InAlSb2 in P3m1, no. 156
functional: hybrid DFT (HSE06)
CBM effective mass: 0.12 mₑ

ScAsRu2O6 in C2/m, no. 12
functional: DFT (r2SCAN)
mean atomic volume: 11.1 Å^3/atom

AlGa3AsSb3 in P3m1, no. 156, +1% biaxial strain in the (0001) plane
functional: DFT (PBEsol)
density of states within about 0.2 eV of the Fermi energy: 0.040 states/eV per atom
strain energy: 1.881 meV/atom
⟨σ_∥⟩ (tension positive): 1.179 GPa

LaNiO2 in P4/mmm
functional: LDA+U
computed band gap E_g: 0.00 eV

Zn6SSe2Te3 in Amm2, no. 38
functional: PET-MAD-S 1.6+D3(BJ) (machine-learned potential)
E_f: -0.71 eV atom⁻¹

Pt5Cu7 in Cmmm, no. 65, on the lattice of Ni5Cu7
functional: hybrid DFT (HSE06)
computed band gap E_g: 0.00 eV

SnZn4S3Se2 in Imm2
functional: hybrid DFT (HSE06)
E_f: -0.72 eV atom⁻¹

LiZn2AlO4 in I-42m, no. 121
functional: OFR2
mean atomic volume: 10.9 Å^3/atom

HfTiPt9In in I4/mmm, no. 139, at 4 GPa
functional: DFT (r2SCAN)
density of states within about 0.4 eV of the Fermi energy: 0.383 states/eV per atom

Ba2Zr2S5 in P4/mmm
functional: SevenNet-0 (machine-learned potential)
lowest ω_opt(Γ) (< 0 if imaginary): 38.40 cm^-1

RhCoAl2 in Fm-3m, no. 225
functional: DFT (r2SCAN)
density of states within about 0.4 eV of the Fermi energy: 0.372 states/eV per atom

36H-silicon carbide in P3m1, no. 156, +1% biaxial strain in the (0001) plane
functional: DFT (PBEsol)
lattice parameter a: 3.110 Å
cell length c: 90.45 Å
ρ_calc: 3.164 g/cm3
mean nearest-neighbor separation: 1.892 Å
minimum distance from Si to its nearest neighbors: 1.890 Å
d_max from Si to its first coordination shell: 1.901 Å
measured: unstrained SiC (P3m1): a = 3.078, c = 90.65 Å (diffraction); unstrained SiC (phase not stated): density 3211 kg/m³ (whisker)

Li3AgI4 in Pc, no. 7
functional: DFT (r2SCAN)
mean atomic volume: 33.5 Å^3/atom

Ca2LuRuO6 in C2/m, no. 12
functional: v2-sregTM
magnetization M: 0.30 Bohr magnetons per atom

BaMnNiAs2 in I-4m2, no. 119, spins 120° spiral
functional: DFT (LDA)
density of states within about 0.4 eV of the Fermi energy: 0.710 states/eV per atom
maximum site-projected spin moment: 0.000 μ_B
ΔE vs. the calculation with initially parallel spins: 0.000 meV per Mn atom

Pb3Be2S5 in C2/m, no. 12
functional: mBJ
m_h* (harmonic average over directions): 0.534 mₑ